TaPO2N2 (I41md) / r²SCAN+rVV10 / cell volume per atom: 10 Å³ per atom
V2MoO6 (C2/m) / r²SCAN / cell volume per atom: 10 Å³ per atom
LiLaTiO4 (Ama2) / r²SCAN / crystallographic density Dx: 4.61 g/cc / cohesion energy: 6.34 eV atom⁻¹
CaLaNiO4 (I4mm) / r²SCAN (remark: the magnetic order is undecided) / largest atomic magnetic moment: 0.97 μ_B / magnetic polarization J: 0.00 T / Fermi-level spin polarization magnitude: 0.0 % / magnetic energy difference ΔE = E_other − EFM (lowest-energy other order): -1 meV per magnetic atom
KCu2NbS4 (Ama2) / r²SCAN / cell volume per atom: 24 Å³ per atom
Ni4BH3 (C2/m) / r²SCAN / cell volume per atom: 7 Å³ per atom
KSrBiF6 (P3) / HSE06 with spin-orbit coupling / calculated bandgap: 5.9 eV
LaYPdTe2S (Cmcm) / r²SCAN / crystallographic density Dx: 6.65 g/cc / decomposition energy ΔEd (compound minus competing phases): 18 meV atom⁻¹ / cohesion energy: 4.97 eV atom⁻¹
MoOsB (Pnma) / r²SCAN / shear modulus: 99 GPa / E: 271 GPa
thortveitite-type copper pyroarsenate / r²SCAN / calculated bandgap: 1.5 eV
K3MgCo2F9 (P4/mmm) / r²SCAN+U / crystallographic density Dx: 3.62 g/cc / decomposition energy ΔEd (compound minus competing phases): 2 meV atom⁻¹
cubic perovskite barium metaplumbate / r²SCAN / cell volume per atom: 16 Å³ per atom [expt.: BaPbO3 (C2/m): volume = 15.47 Å³/atom (diffraction)]
BaSn2 (P-3m1) / GGA-PBE / crystallographic density Dx: 5.70 g/cc / decomposition energy ΔEd (compound minus competing phases): -14 meV atom⁻¹ / cohesion energy: 3.34 eV atom⁻¹ / total density of states (TDOS) at EF: 0.06 per eV per atom
1T-LiTiSe2 / r²SCAN / cell volume per atom: 19 Å³ per atom
CeNi3In2 (P6/mmm) / GGA-PBE / cell volume per atom: 18 Å³ per atom
Gd2CF2 (P-3m1) / r²SCAN / incompressibility: 119 GPa